Simulation summary

tetragonal YVO4 (I41/amd), Br on the O site (Br_O), 1 in every 24 substituted
functional: GGA-PBEsol
substitutional energy: 4.6 eV

WRuNi2 (I4/mmm)
functional: r²SCAN
density of states N(E) averaged over approximately EF ± 0.2 eV: 1.053 states/eV per atom
average band velocity magnitude at EF: 2.518 10⁵ m/s

cubic Cr2FeAl (F-43m)
functional: SevenNet-0 (machine-learned potential)
B0: 160 GPa

rhombohedral HgZn4S2Te3 (R3m), (11-20) facet, 8.3 Å slab
functional: r²SCAN
electron affinity χ: 3.8 eV

orthorhombic Nb5Bi (Cmmm), (100) facet, 4.6 Å slab
functional: r2SCAN+SOC
remark: doubtful
density of states N(E) averaged over approximately EF ± 0.2 eV: 0.806 states/eV per atom

orthorhombic La2Ni2Zn (Immm), (100) facet, 8.6 Å slab
functional: r²SCAN
density of states N(E) averaged over approximately EF ± 0.2 eV: 0.930 states/eV per atom

tetragonal La2Sc2Ge2N (I4/mmm), (100) facet, 10.9 Å slab
functional: HSE
density of states N(E) averaged over approximately EF ± 0.2 eV: 0.420 states/eV per atom

orthorhombic CaAl2S2Se2 (Cccm)
functional: GW (G0W0@r2SCAN)
calculated maximum bandgap in the neighbourhood of the Fermi energy: 4.706 eV
calculated E_LUMO − E_HOMO: 4.706 eV

tetragonal WMo2Cr (P4mm)
functional: r2SCAN+rVV10
formation energy: 0.1 eV/atom

Hf2VSe3Te3 (Cm), sheet, 2 layers
functional: rVV10
density of states N(E) averaged over approximately EF ± 0.2 eV: 0.476 states/eV per atom
spin polarization near the Fermi level: 69.49 %
largest atomic spin magnetic moment: 1.491 μB

BaTiO3 (C2221), Se substituting for O (site 3 of 5), 1 in 18
functional: GGA-PBEsol
substitutional energy: 4.5 eV

tetragonal Ti4Co (I4/m), (100) facet, 10.5 Å slab
functional: HSE
WF: 3.8 eV

monoclinic Bi2SSeI2 (Pm), 2D sheet, 2-layer
functional: LDA
remark: doubtful
ionization energy: 6.1 eV

tetragonal Sc2SbTe (P4/mmm), P on the Te site (P_Te), 1 in every 8 substituted
functional: GGA-PBEsol
substitutional energy: -0.9 eV

tetragonal MoNiCu2 (P4mm), (110) facet, 3.7 Å slab
functional: r2SCAN+rVV10
WF: 4.6 eV

triclinic MnCl2Br2 (P-1), Bi on the Mn site (Bi_Mn), 1 in every 6 substituted
functional: DD-r2SCANH
total magnetic moment per cell: 14 μB
largest atomic spin magnetic moment: 3.347 μB

monoclinic Pt2Ag (P2/m)
functional: r2SCAN-L
calculated bandgap energy: 0.0 eV

orthorhombic Sc4BiSe3 (Pmmm), neutral H interstitial (H_i), 32-atom simulation cell
functional: LDA
density of states N(E) averaged over approximately EF ± 0.4 eV: 0.587 states/eV per atom

cubic Co3O4 (Fd-3m), neutral Li interstitial (Li_i), 28-atom simulation cell
functional: GGA-PBEsol
remark: doubtful: the moment doesn't fit the electron count, so bands are partly filled on this k-mesh
calculated E_LUMO − E_HOMO: 0.000 eV

PoO2 (Fm-3m)
functional: LDA
V/N: 14 Å³ per atom
measured: volume 14.93 Å³/atom (diffraction)

tetragonal LiUN2 (I41/amd), (001) facet, 5.5 Å slab
functional: r²SCAN
ionization energy: 2.1 eV

tetragonal Fe5Sn7 (I4mm), In on the Sn site (In_Sn) (site 1 of 3), 1 in every 21 substituted
functional: r²SCAN
cell length a: 8.487 Å
lattice parameter c: 6.573 Å
average distance from the impurity site to the 5 nearest atoms: 2.798 Å
relative variation of the volume per atom: 0.116 %

orthorhombic Ti2Cu3Al (Cmmm), (100) facet, 6.2 Å slab
functional: GGA-PBEsol
WF: 4.3 eV

Ba2Mg3Al (R-3m), Sn substituting for Al, 1 in 4
functional: r²SCAN
substitutional energy: -1.3 eV